Formula  Space group  System  measured  Theory  Remark  Result
GeSi2O6  #5  +1% uniaxial deformation along [001]  -  PET-OMAD-S (machine-learned potential)  -  lowest zone-centre optic mode frequency (negative when imaginary) 119.7 cm⁻¹
ordered CGe0.5Si0.5  #12  at a pressure of 1.5 GPa  -  GFN1-xTB (tight binding)  -  density of states N(E) averaged over approximately EF ± 0.2 eV 0.200 states/eV per atom
TaVS5  #107  at a pressure of 3 GPa  -  DFT-PBE  -  average volume per atom 30.2 Å3/atom
MnCoNi6  #123  ε = -1.5% along [001], all other strain components zero  -  DFT-PBE  -  average nearest-neighbor distance ⟨dNN⟩ 2.475 Å; shortest Mn nearest-neighbour distance 2.507 Å; longest Mn–X distance (X = first-shell neighbor) 2.520 Å
ordered In0.25Ga0.5Al0.25As  #8  ε = +1.5% along [001], all other strain components zero  -  PET-OMat-S (machine-learned potential)  -  strain energy per atom 1.919 meV atom⁻¹; axial stress under uniaxial loading (tensile positive) 1.605 GPa
ordered Mg0.25Cd0.75S0.5Se0.5  #156  -  -  PBEsol+D3  -  formation enthalpy -0.81 eV atom⁻¹
CsCl-type RuTi  -  -  a = 3.06 Å (CsCl type)  DFT-PBE  -  ρ_calc 8.452 g/cm3; average nearest-neighbor distance ⟨dNN⟩ 2.669 Å; unit cell dimension a 3.082 Å; mean Ti-site bond distance (CN = 8) 2.669 Å
Zr2MoRh3  R-3m  +3% biaxial strain in the (0001) plane, other dimensions held  -  DFT-PBE  -  density of states N(E) averaged over approximately EF ± 0.2 eV 1.004 states/eV per atom; strain energy per atom 38.30 meV atom⁻¹; mean biaxial stress (tension positive) 11.22 GPa
ordered ZnS0.5Te0.5  #160  -  -  DFT-r2SCAN  -  average volume per atom 24.0 Å3/atom
CoPdSi2  #11  +1.2% [100]/[010] shear strain  -  DFT-PBE  -  average nearest-neighbor distance ⟨dNN⟩ 2.324 Å; shortest Pd nearest-neighbour distance 2.447 Å; longest Pd–X distance (X = first-shell neighbor) 2.894 Å
SrTi2HfO6  R32  -  -  DFT-r2SCAN  -  density of states N(E) averaged over approximately EF ± 0.2 eV 0.292 states/eV per atom; spin polarization ratio near the Fermi energy 85.79 %; maximum atom-resolved spin moment 0.589 μ_B
WN  P63mc  -  -  DFT-PBEsol  -  lowest zone-centre optic mode frequency (negative when imaginary) 84.30 cm⁻¹
γ-copper(I) iodide  #216  ε_biax = -1.5% in the (111) plane  unstrained CuI (F-43m): volume 27.74 Å³/atom (diffraction)  DFT-PBEsol  -  average volume per atom 25.8 Å3/atom
Sr2TiSnO6  #123  +2.25% [001]/[100] shear strain  -  DFT-PBEsol  doubtful  average electron effective mass 1.78 m₀
LuBa2Cu3O6  #123  ε = +2.4% along [001], all other strain components zero  -  PW91  -  strain energy per atom 2.935 meV atom⁻¹; axial stress under uniaxial loading (tensile positive) 2.478 GPa
Zn4SSe2Te  Cm  -  -  DFT (LDA)  -  average electron effective mass 0.10 m₀
Li2AlBZrO6  #160  -  -  DFT-PBE  -  lowest zone-centre optic mode frequency (negative when imaginary) -229.4 cm⁻¹; ⟨ε∞⟩ 3.278; n_avg (long-wavelength limit, mean over directions) 1.810; birefringence (ne − no) -0.102
Au4In7Sb  Amm2  -  -  PET-OMAD-S (machine-learned potential)  -  formation enthalpy -0.21 eV atom⁻¹
HfTi7Si8  Cm  -0.8% uniaxial strain along [010]  -  DFT (LDA)  -  density of states N(E) averaged over approximately EF ± 0.4 eV 0.384 states/eV per atom; strain energy per atom 0.751 meV atom⁻¹; axial stress under uniaxial loading (tensile positive) -1.812 GPa
MgCd3Zn2S6  #156  -  -  PBE+D3(BJ)  -  average electron effective mass 0.17 m₀
Ag (silver)  #225  -  volume 17.06 Å³/atom (diffraction)  DFT (LDA)  -  average volume per atom 16.0 Å3/atom
Y3TiO6  #189  -  -  r2SCAN+rVV10  -  density of states N(E) averaged over approximately EF ± 0.2 eV 0.408 states/eV per atom; spin polarization ratio near the Fermi energy 80.58 %; maximum atom-resolved spin moment 0.676 μ_B
PdIn3  #221  -  -  PET-OMat-S (machine-learned potential)  -  formation enthalpy -0.10 eV atom⁻¹
GeSi4  R3m  +3% uniaxial strain along [11-20]  -  DFT-PBE  doubtful: the gap is so narrow that the bands may be inverted  harmonic average of the effective mass of holes over crystal directions 0.184 m₀
NiSnAs2  #160  -  -  DFT-PBE  -  average volume per atom 23.5 Å3/atom
Cd3S2Se  #156  -  -  Stillinger-Weber (force field)  -  bulk modulus 58 GPa
Mg3S2Se  #164  (11-20) biaxial strain, ε∥ = +2%, ε⊥ = 0  -  DFT-PBEsol  -  calculated VBM–CBM gap 1.79 eV
ordered Hf0.5Ti0.5GeO4  #82  -  -  MACE-MPA-0 (machine-learned potential)  -  average volume per atom 10.1 Å3/atom
Cs2AuScI6  P4/mmm  on the lattice of Cs2AuAlI6  -  DFT-PBE  doubtful: the k-mesh, or the interpolation on it, may be too coarse  density of states N(E) averaged over approximately EF ± 0.2 eV 0.121 states/eV per atom
YFeO3 (yttrium orthoferrite)  #148  -  -  DFT-r2SCAN  -  net magnetic moment μ 0.00 μ_B/atom
Li6SiMoO8  #6  ε_biax = -1.5% in the (001) plane  -  PET-OMAD-S (machine-learned potential)  -  strain energy per atom 1.855 meV atom⁻¹; mean biaxial stress (tension positive) -1.903 GPa
Sb2Te3  R-3m  at 6 GPa  -  r2SCAN+rVV10  -  lowest zone-centre optic mode frequency (negative when imaginary) 60.18 cm⁻¹